DFT-r2SCAN gives Ru3Ni (#123) (remark: without LO-TO splitting) a highest-frequency Γ mode without LO–TO splitting of 241 cm⁻¹. In experiments on unstrained Al2SiO5 (P-1), the volume is 9.19 Å³/atom (diffraction). rigid-ion Morse (force field) predicts that kyanite (Al2SiO5) (-0.8% [100] uniaxial strain) has an average volume per atom of 9.0 Å^3/atom. DFT-r2SCAN predicts that Sc3Y2Ga2N7 (#160) (-1.2% (0001) biaxial strain) has a calculated min. direct gap of 1.319 eV. DFT-HSE06 predicts that RhPd3 (#59) has a net spin moment of 0.73 μB/atom.